Simulation summary

compound & symmetry & case & expt. & functional & remark & result \\
\hline
Hf2SSe3 & P-3m1 & P-3m1 chemical order, 25% hetero-pairs & Hf2SSe3 (alloy, P-3m1): band gap = 1.35 eV (300 K, optical absorption edge) & LDA & - & theoretical band gap 0.19 eV \\
Sn3Ge3Si2 & P3m1 & -0.5% biaxial strain parallel to (11-20) & - & GFN1-xTB (tight binding) & - & energy relative to the unstrained cell 0.412 meV/atom; mean in-plane stress, positive in tension -0.512 GPa \\
WMoTe4 & P-6m2 & +1.6% biaxial strain in the (0001) plane & - & LDA & - & volume 24.4 Å³ per atom \\
ZrSiC2 & P63mc & +3% biaxial strain parallel to (0001) & - & HSE06 & - & theoretical band gap 1.69 eV \\
grattarolaite (Fe3PO7) & - & - & - & AM05 & not the ground state & net magnetic moment 1.36 μB per atom \\
AlAsO4 & I-4 & - & - & HSE06@PBE & - & theoretical band gap 6.20 eV \\
HfZrS3Se & - & atomically thin sheet & - & HSE06 & - & electron affinity 5.04 eV \\
SbTaO4 & Pmn21 & - & - & SevenNet-l3i5 (machine-learned potential) & - & formation energy -2.03 eV per atom \\
Ge2Al2Se5 & P-3m1 & - & - & WC & doubtful: it includes the strain energy of another functional's geometry & formation energy -0.54 eV per atom \\
Li-Ru-In compound LiRuIn2 & Fm-3m & +3% biaxial strain parallel to (110) & - & GGA-PBEsol & - & lowest optical phonon at the zone centre (negative if imaginary) 117.1 cm⁻¹ \\
Mn-Fe-Ni compound MnFe2Ni9 & P-3m1 & - & - & SevenNet-0 (machine-learned potential) & without LO-TO splitting & highest zone-center phonon frequency 292 cm⁻¹ \\
molybdenum hafnium nitride (MoHf3N4) & R-3m & at a pressure of 1.5 GPa & - & vdW-DF-cx & - & density of states within about 0.2 eV of the Fermi level 0.410 states/eV per atom \\
CsCl-type LaTe & - & - & - & GGA-PBEsol & - & density of states within about 0.2 eV of the Fermi level 0.962 states/eV per atom; mean Fermi velocity 3.941 10⁵ m/s; shear modulus (Hill average) 35.04 GPa; Young's modulus (Hill average) 89.27 GPa; energy relative to the rocksalt structure 86.41 meV/atom; Poisson's ratio (Hill average) 0.274 \\
iridium platinum nickel silicide (IrPtNi2Si4) & Pm & - & - & SevenNet-0 (machine-learned potential) & without LO-TO splitting & highest zone-center phonon frequency 369 cm⁻¹ \\
Pb2GeS3 & P-3m1 & -1.2% biaxial strain parallel to (0001) & - & GGA-PBEsol & - & volume 23.0 Å³ per atom \\
strontium molybdenum chromium oxide (Sr2MoCrO6) & P4/mmm & - & - & LDA & not the ground state & volume 11.4 Å³ per atom \\
ZnAl2SnO6 & P-3m1 & - & - & HSE06 & - & theoretical smallest direct gap 0.254 eV \\
Cd2Zn3Se4Te & Imm2 & -1.5% biaxial strain parallel to (001) & - & HSEsol & - & theoretical band gap 1.21 eV \\
Ca2AsI & R-3m & - & volume = 31.10 Å³/atom (diffraction) & GGA-PBEsol & - & volume 29.9 Å³ per atom \\
BAlSb2 & P-4m2 & - & - & PBE0 & - & theoretical band gap 1.26 eV \\
SiTi3Se8 & P-4m2 & at a pressure of 1 GPa & - & LDA & - & volume 19.9 Å³ per atom \\
Cr-Sn compound CrSn2 & P6422 & - & - & MACE-MPA-0 (machine-learned potential) & not the ground state & formation energy 0.33 eV per atom \\
SnSiO4 & Pmmm & at a pressure of 10 GPa & - & r²SCAN & - & theoretical band gap 2.65 eV \\
SnGe5Se6 & Pm & - & - & HSE06 & doubtful: the step to a band edge, which was taken from another method's bands, may not hold here & theoretical smallest direct gap 0.413 eV \\